First-principles data

Within r2SCANh, cubic RbBH4 in F-43m is found to have an elastic stiffness c33 of 34.4 GPa, an elastic stiffness c44 of 5.9 GPa and an elastic stiffness c66 of 5.9 GPa.
perite BiPbO2Cl was studied in MS2, where its ΔE_f equals -1.28 eV per atom.
Within vdW-DF3-opt2, Ni3V2O8 in Cmce is found to have a polycrystalline shear modulus G of 65.0 GPa, an orientation-averaged Young's modulus of 169 GPa, an isotropic Poisson's ratio of 0.299, an elastic stiffness c11 of 221 GPa, an elastic stiffness c12 of 98.3 GPa and an elastic stiffness c13 of 94.4 GPa.
Within r2SCANh, hcp Co in P63/mmc is found to have a unit-cell parameter a of 2.463 Å and a unit cell dimension c of 4.045 Å. When it is measured, a = 2.507, c = 4.07 Å (hcp, 298 K, average of several determinations).
Bi2Cs3Br9 in P-3m1 (at the r2SCAN+rVV10 geometry) was studied in LC-ωPBE, where its calculated band gap equals 7.42 eV. Measurements on it find an optical gap of 2.62 eV (powder, absorption edge).
Within r2SCAN0, rock-salt LiCl in Fm-3m is found to have a unit-cell parameter a of 5.093 Å. As measured, it has a = 5.14 Å (298 K).
Within revTPSS, CeS in Fm-3m is found to have an incompressibility of 93 GPa. Measurements on it find a bulk modulus of 82 GPa (powder, isothermal, static compression).
Within PBEsol, galena (PbS) in Fm-3m is found to have an elastic stiffness c33 of 149 GPa, an elastic stiffness c44 of 19.6 GPa and an elastic stiffness c66 of 19.6 GPa. As measured, it has a C44 of 24.8 GPa (300 K).